Calculated properties

We ran PBE on Pd₃PtSe₄S₄ [P1̄, No. 2] (remark: doubtful: it relaxed to a cell whose proportions differ from the given one's by over 8%) and found that its directionally averaged hole effective mass (harmonic mean) is 1.246 m₀ and its ΔH_mix relative to PdSeS (P21/c) and PtSeS (P21/c) is 0.463 meV per atom.

We ran rev-vdW-DF2 on MnTiI6 [R3] (remark: doubtful: the gap is so narrow that the bands may be inverted) and found that its directionally averaged hole effective mass (harmonic mean) is 0.999 m₀.

When Mg₃Cd₃SeTe₅ [Cm, No. 8] is calculated with PBEsol, the directionally averaged hole effective mass (harmonic mean) is 0.329 m₀ and the ΔH_mix relative to Cd₆SeTe₅ (Cm) and Mg₆SeTe₅ (Cm) is 3.024 meV per atom.

When Ga2TeSe [P63mc] is calculated with r2SCAN+D3(BJ), the directionally averaged hole effective mass (harmonic mean) is 0.286 m₀.

When epsilon-InSe [P-6m2] is calculated with rSCAN, the directionally averaged hole effective mass (harmonic mean) is 0.185 m₀. Experiment gives InSe (hexagonal) a hole mass of 0.5 m_e (in the basal plane).

When a free-standing 2D crystal of In₂TeSe [Cm, No. 8] (1-layer) is calculated with rev-vdW-DF2, the directionally averaged hole effective mass (harmonic mean) is 3.452 m₀.

When a sheet of GaSe [P-6m2] (4 layers) is calculated with PBE+D3(BJ), the directionally averaged hole effective mass (harmonic mean) is 1.789 m₀.

We ran LDA on Sc₈AlInN₁₀ [P2/m, No. 10] (remark: doubtful: the gap is so narrow that the bands may be inverted) and found that its directionally averaged hole effective mass (harmonic mean) is 0.704 m₀.

When a free-standing 2D crystal of LiSbO₂ [P4mm, No. 99] (layer count 3) is calculated with LDA, the directionally averaged hole effective mass (harmonic mean) is 0.729 m₀.

We ran WC on Sr3HfTi2O9 [P-3m1] and found that its directionally averaged hole effective mass (harmonic mean) is 1.153 m₀.

We ran r2SCAN on GaAl₄As₃Sb₂ [R3m, No. 160] and found that its directionally averaged hole effective mass (harmonic mean) is 0.204 m₀.

We ran PBE on Y₂Sc₂InN₅ [I4/mmm, No. 139] and found that its directionally averaged hole effective mass (harmonic mean) is 0.374 m₀, its polycrystalline shear modulus in the Voigt-Reuss-Hill approximation is 117.7 GPa, its Young's modulus (Voigt–Reuss–Hill average) is 285.5 GPa, its stiffness matrix element C11 is 337.0 GPa and its stiffness matrix element C12 is 70.36 GPa.

We ran PBEsol on Ge₂TiSiN₄O₂ [P1, No. 1] (remark: doubtful) and found that its directionally averaged hole effective mass (harmonic mean) is 3.621 m₀.

When ZnCdRh₄O₈ [F4̄3m, No. 216] is calculated with PBEsol+U (remark: doubtful), the directionally averaged hole effective mass (harmonic mean) is 2.092 m₀.

We ran PBE on Mg₄Zn₃HgSe₂Te₆ [Cm, No. 8] and found that its directionally averaged hole effective mass (harmonic mean) is 0.544 m₀ and its ΔH_mix relative to Mg₂Hg₂SeTe₃ (Pmm2) and Mg₂Zn₂SeTe₃ (Pmm2) is 1.107 meV per atom.

When Li8SnWO8 [P-1] is calculated with PBE (remark: doubtful), the directionally averaged hole effective mass (harmonic mean) is 2.879 m₀.

We ran PBE on Y2LuScO6 [R3] (remark: doubtful) and found that its directionally averaged hole effective mass (harmonic mean) is 2.574 m₀.

We ran r2SCAN on SnSi₄GeN₈ [Pm, No. 6] and found that its directionally averaged hole effective mass (harmonic mean) is 1.202 m₀ and its ΔH_mix relative to SnGe₅N₈ (Pm) and SnSi₅N₈ (Pm) is -16.32 meV per atom.

We ran r2SCAN+D4 on MgCdI₄ [C2/m, No. 12] (remark: doubtful) and found that its directionally averaged hole effective mass (harmonic mean) is 0.894 m₀.

We ran revPBE on rock salt sodium bromide and found that its directionally averaged hole effective mass (harmonic mean) is 1.202 m₀, its polycrystalline shear modulus in the Voigt-Reuss-Hill approximation is 9.74 GPa, its Young's modulus (Voigt–Reuss–Hill average) is 24.31 GPa, its stiffness matrix element C11 is 30.10 GPa, its stiffness matrix element C12 is 9.02 GPa and its stiffness matrix element C44 is 9.25 GPa. Measurements on NaBr (Fm-3m) find a shear modulus of 11.6 GPa, a Young's modulus of 28 GPa (cubic, polycrystal, 293 K), a C11 of 39.7 GPa (NaCl type, single crystal, 298 K), a C12 of 9.95 GPa (single crystal, 240 K) and a C44 of 10.15 GPa (single crystal, 298 K).

When LaScNb2O8 [Cm] is calculated with optB88-vdW, the directionally averaged hole effective mass (harmonic mean) is 3.760 m₀.

When BaCaMo₂O₈ [I4̄, No. 82] is calculated with PBE (remark: doubtful), the directionally averaged hole effective mass (harmonic mean) is 2.513 m₀.

We ran PBE on Cd₄ZnTe₅ [Imm2, No. 44] and found that its directionally averaged hole effective mass (harmonic mean) is 0.159 m₀.

When Na₂Se₂S [Cmc2₁, No. 36] is calculated with vdW-DF-cx, the directionally averaged hole effective mass (harmonic mean) is 0.399 m₀ and the ΔH_mix relative to Na₂S₃ (Cmc21) and Na₂Se₃ (Cmc21) is 34.19 meV per atom.

When BaNaCuO₂ [C2/c, No. 15] is calculated with AM05 (remark: doubtful), the directionally averaged hole effective mass (harmonic mean) is 1.885 m₀.

When In2SeS [P-3m1] is calculated with LDA (remark: doubtful: the gap is so narrow that the bands may be inverted), the directionally averaged hole effective mass (harmonic mean) is 0.107 m₀.

We ran LDA on ScSbSe₂Te [R3m, No. 160] and found that its directionally averaged hole effective mass (harmonic mean) is 0.434 m₀.

When Bi2Sb2PO4Cl [Cm] is calculated with PBE (remark: doubtful), the directionally averaged hole effective mass (harmonic mean) is 1.283 m₀.

We ran PBE+D3(BJ) on a free-standing 2D crystal of TiSn₂S₆ [C2/m, No. 12] (1-layer) and found that its directionally averaged hole effective mass (harmonic mean) is 0.311 m₀.

We ran PBE on Y₂Lu₂SO₅ [C2, No. 5] (remark: doubtful) and found that its directionally averaged hole effective mass (harmonic mean) is 1.608 m₀.

We ran LDA on a free-standing 2D crystal of beta-gallium monosulfide (1-layer) (remark: doubtful) and found that its directionally averaged hole effective mass (harmonic mean) is 4.683 m₀.

When phase III anhydrous sodium sulfate is calculated with PBEsol, the directionally averaged hole effective mass (harmonic mean) is 3.398 m₀ and the maximum phonon frequency at Γ (simulation cell) is 1150 cm⁻¹.